Simulation summary

## Al (Fm3̄m, No. 225)
PBE results
V/N: 16.3 Å^3/atom
experimental value: volume = 16.41 Å³/atom (diffraction)

## Sn₃GaHf₅ (P6₃/mcm, No. 193), uniaxial strain ∥ [11̄00]: -0.5%
PBEsol results
V/N: 20.1 Å^3/atom

## Nb₂CaBaO₆ (Imm2, No. 44)
PBEsol results
V/N: 13.2 Å^3/atom

## AlGa₂As₃ (P3m1, No. 156)
GFN1-xTB (tight binding) results
V/N: 23.2 Å^3/atom

## In2AlAsSb2 (I-4m2)
PBEsol results
V/N: 30.6 Å^3/atom

## SnZrSr₂O₆ (I4/m, No. 87), +2% (110) biaxial strain
PBE results
V/N: 14.6 Å^3/atom

## PbRu₂SrO₆ (P4/mmm, No. 123), under 2 GPa
PET-MAD-S 1.6 (machine-learned potential) results
V/N: 12.0 Å^3/atom

## rock-salt NaBr (Fm-3m), at 6 GPa
PBE results
V/N: 22.8 Å^3/atom
experimental value: NaBr (Fm-3m) at ambient pressure: volume = 26.64 Å³/atom (diffraction)

## calcite CaCO₃, +0.8% (0001) biaxial strain
PET-OMat-S (machine-learned potential) results
V/N: 12.8 Å^3/atom
experimental value: unstrained CaCO3 (R-3c): volume = 12.14 Å³/atom (diffraction)

## FeBaF₄ (Cmc2₁, No. 36)
PBEsol results
V/N: 15.0 Å^3/atom
experimental value: volume = 15.33 Å³/atom (diffraction)

## L10 NiFe
PBEsol results
V/N: 10.7 Å^3/atom
experimental value: volume = 11.49 Å³/atom (diffraction)

## Co₆MoW (P6̄m2, No. 187), under 20 GPa
EAM (force field) results
V/N: 11.1 Å^3/atom

## Sn₄Pb₂S₃Se₃ (P2/m, No. 10), +1.6% (001) biaxial strain
PBEsol results
V/N: 26.1 Å^3/atom

## 6H-GeC (P6₃mc, No. 186), input structure in space group P63mc
PBEsol results
V/N: 11.9 Å^3/atom

## Heusler GaMnCo₂ (Fm3̄m, No. 225)
LDA results
V/N: 10.8 Å^3/atom

## Ti₃HfSi₄ (Pmmm, No. 47), +4.5% (010) biaxial strain
SevenNet-l3i5 (machine-learned potential) results
V/N: 15.3 Å^3/atom

## Cu₂La (P6/mmm, No. 191)
PBE+D3(BJ) results
V/N: 20.0 Å^3/atom
experimental value: volume = 20.76 Å³/atom (diffraction)

## Pt₂LaB (P6₂22, No. 180), +1.5% (0001) biaxial strain
PET-OMAD-S (machine-learned potential) results
V/N: 17.4 Å^3/atom
experimental value: unstrained Pt2LaB (P6222): volume = 17.38 Å³/atom (diffraction)

## SnCuNi₂ (Amm2, No. 38), under 1.5 GPa
r2SCAN results
V/N: 12.8 Å^3/atom
experimental value: SnCuNi2 (Fm-3m) at ambient pressure: volume = 13.05 Å³/atom (diffraction)

## NiCoRu₂Si₈ (Cm, No. 8)
PET-OMat-S (machine-learned potential) results
V/N: 13.9 Å^3/atom

## NbMoN₂ (P4/mmm, No. 123)
MACE-MPA-0 (machine-learned potential) results
V/N: 10.8 Å^3/atom

## MoW₃Se₇Te (P3m1, No. 156), uniaxial strain ∥ [11̄00]: +2%
GFN1-xTB (tight binding) results
V/N: 19.3 Å^3/atom

## Ga₃P₂As (P3m1, No. 156)
PBE results
V/N: 22.2 Å^3/atom

## BaTiO3 (Amm2), -1.5% uniaxial strain along [001]
LDA results
V/N: 12.2 Å^3/atom
experimental value: unstrained BaTiO3 (Amm2): volume = 12.87 Å³/atom (diffraction)